Computed values

Formula & Space group & Method & Remark & Debye temperature T$_{D}$ [K] & experiment \\
\hline
alpha-copper indium selenide & - & PBE0 & - & 236 & Debye temperature 222 K \\
Ti$_{2}$GeC MAX phase & - & B3LYP & - & 590 & Debye temperature 728 K (211 MAX phase, from elastic constants) \\
chalcopyrite copper indium disulfide & I$\bar{4}$2d, #122 & HSEsol & - & 294 & Debye temperature 273 K (calorimetric, low-temperature heat capacity) \\
Th3P4-type La$_{3}$Se$_{4}$ & - & HSE06+D3 & - & 259 & Debye temperature 195 K (calorimetric) \\
rock-salt magnesia & - & r²SCAN0 & - & 982 & Debye temperature 942 K (periclase, 298 K, from elastic constants, from room-temperature elastic data) \\
NiTa2O6 & P42/mnm & HSEsol & - & 509 & - \\
Eu (europium) & Im$\bar{3}$m, #229 & r²SCANh & - & 131 & Eu (phase not stated): Debye temperature 118 K (from elastic constants, value at 0 K) \\
Al$_{20}$Ti$_{2}$La & Fd$\bar{3}$m, #227 & B3LYP & - & 564 & - \\
W (wolfram) & Im$\bar{3}$m, #229 & r²SCANh & - & 401 & Debye temperature 405 K \\
Mo3Sb7 & Im-3m & hybrid DFT (HSE06) & - & 308 & Debye temperature 283 K (polycrystal, calorimetric, relaxation calorimetry) \\
rhombohedral samarium metal & - & r²SCANh & perhaps far from converged in the k-mesh & 184 & Debye temperature 169 K (calorimetric) \\
PtTe & R$\bar{3}$m, #166 & r²SCANh & - & 176 & - \\
alpha-tin(II) sulfide & - & HSE06+D3 & - & 266 & Debye temperature 300 K (orthorhombic layer, calorimetric, three-dimensional Debye fit over narrow temperature range) \\
rock-salt europium monosulfide & - & B3LYP & - & 273 & Debye temperature 276 K (NaCl type, from elastic constants) \\
Bi$_{2}$Ca & Cmcm, #63 & hybrid DFT (HSE06) & - & 159 & Debye temperature 157 K (orthorhombic ZrSi2 type, single crystal, calorimetric, low-temperature specific heat in 500 Oe) \\
hexagonal dipalladium silicide & - & r²SCANh & - & 336 & Debye temperature 337 K (calorimetric, low-temperature specific heat) \\
PdPb2 & I4/mcm & HSEsol & - & 160 & Debye temperature 152 K (calorimetric, low-temperature specific heat) \\
Tl (thallium metal) & P6$_{3}$/mmc, #194 & hybrid DFT (HSE06) & - & 92.3 & Debye temperature 78.5 K (calorimetric, low-temperature limit) \\
marcasite-type ruthenium diantimonide & - & r²SCANh & - & 386 & Debye temperature 359 K (single crystal, calorimetric, specific heat) \\
fcc iridium & Fm$\bar{3}$m, #225 & HSE06+D3 & - & 486 & Debye temperature 420 K (calorimetric, limit T to 0 K) \\
face-centered cubic metallic rhodium & - & hybrid DFT (HSE06) & - & 515 & Debye temperature 512 K (compiled low-temperature limit) \\
Ag$_{3}$Ba$_{4}$Ge$_{20}$ & Pm$\bar{3}$n, #223 & HSEsol & perhaps far from converged in the k-mesh & 246 & Debye temperature 231 K (type-I clathrate, diffraction, powder XRD ADPs) \\
Rh$_{3}$Ti & Pm$\bar{3}$m, #221 & hybrid DFT (HSE06) & - & 524 & Debye temperature 526 K (calorimetric) \\
rock-salt rubidium fluoride & - & r²SCANh & - & 227 & Debye temperature 221 K (rocksalt, calorimetric, low-temperature limit) \\